DFT results

| compound | space group | system | theory | remark | result | observed |
|---|---|---|---|---|---|---|
| Se8S | C2 | - | HSE06 with spin-orbit coupling | - | calculated band gap E_g 1.99 eV | - |
| CrB-type ScSi | Cmcm | (010) surface | r2SCAN meta-GGA | - | r2SCAN molecular adsorption energy of NH3 -0.91 eV | - |
| WBeO4N2 | P63mc | - | r²SCAN+rVV10 | - | volume 14.9 Å³ per atom | - |
| HgPb3 | Pm-3m | (110) surface | r2SCAN meta-GGA | - | E_surf 0.38 J/m^2 | - |
| Bi2Ni9S8 | P4/mmm | - | r2SCAN meta-GGA | - | volume 15.1 Å³ per atom | - |
| (01-1) Al5Mg2Ba2LiN8 surface | P-1 | - | r2SCAN meta-GGA | about 1.1 eV more on a face of like energy | semilocal EA -0.29 eV; depth of the valence band maximum below the vacuum level in semilocal DFT 2.34 eV | - |
| Ca2SrF6 | P-3m1 | - | HSEsol | - | volume 14.0 Å³ per atom | - |
| InNaS2 | R-3m | - | r2SCAN meta-GGA | - | volume 21.0 Å³ per atom | volume = 20.76 Å³/atom (diffraction) |
| (111) HgPt4La surface | F-43m | - | r2SCAN meta-GGA | - | E_surf 1.48 J/m^2 | - |
| Co2SeS3 | Pm | - | the study of a magnetic slab (r²SCAN) | - | excess magnetic moment of the highest-moment element at the surface relative to the bulk -0.41 μB | - |
| Ba2PF | R-3m | - | G0W0 from r²SCAN | - | calculated G0W0 band gap 2.09 eV | - |
| disilicon dinitride oxide | Cmc21 | - | r2SCAN meta-GGA | - | ⟨γ⟩_Wulff 2.30 J/m^2 | - |
| Ga2ZnDy2O7 | Pnnm | - | r2SCAN meta-GGA | - | modulus of rigidity 70 GPa; tensile modulus 185 GPa | - |
| Mg2Pd5Te | Pbam | - | r2SCAN meta-GGA | - | total magnetic moment per atom 0.00 μB per atom | - |
| Zn2Y2S5 | C2/c | substitutional P on the S site (PS) | the study of a defect (r²SCAN, along one configuration coordinate) | - | room-temperature spectral width of the acceptor emission 0.41 eV; defect Huang-Rhys factor S 20.9 | - |
| Cd4MgSe5 | I-4 | - | r²SCAN+rVV10 | - | modulus of rigidity 15 GPa; tensile modulus 41 GPa | - |